hcp cobalt metal by PBEsol -> volume per atom 10.3 Å^3/atom; vs expt.: volume 11.07 Å³/atom (diffraction)
corundum-type Mg4Ta2O9 (P-3c1, No. 165) by r2SCAN -> volume per atom 10.7 Å^3/atom; vs expt.: volume 10.82 Å³/atom (diffraction)
Sr2Ni2As2N (C2/m, No. 12), ε_[001] = +2%, uniaxial by PBEsol -> volume per atom 18.4 Å^3/atom
YGa5AlN7 (R3m, No. 160) by SCAN -> theoretical Eg 1.05 eV
Ti5Cd3 (Cmmm, No. 65) by rMS-RPBEl -> density of states N(E) averaged over approximately EF ± 0.2 eV 1.106 states/eV per atom
HfFe2Ge (Fm-3m, No. 225) by LDA -> polycrystalline longitudinal elastic wave velocity vl 5.731 km s⁻¹, aggregate shear-wave velocity VS 3.140 km s⁻¹, Debye temperature (elastic) 448.3 K
AuBe5-type LuCu5 by HSE06 -> theoretical Eg 0.00 eV
Cs3LiPd2H4 (Amm2) by HSE12 -> theoretical Eg 0.94 eV
ordered Sn0.6Ge0.4 (Imm2, No. 44), -1.5% axial strain along [001] at fixed cross-section by r2SCAN -> theoretical Eg 0.00 eV
Ga5C3N (P63mc, No. 186) by PBEsol -> elastic stiffness c13 58.53 GPa, elastic stiffness c33 282.3 GPa, elastic stiffness c44 86.52 GPa, ν_VRH 0.228, polycrystalline longitudinal elastic wave velocity vl 6.871 km s⁻¹, aggregate shear-wave velocity VS 4.077 km s⁻¹
Ba6MgAu (I4/mmm) by r2SCAN+SOC -> density of states N(E) averaged over approximately EF ± 0.2 eV 1.132 states/eV per atom
CH6F6N3As (R-3m), at 6 GPa by r2SCAN+D3(BJ) -> volume per atom 7.9 Å^3/atom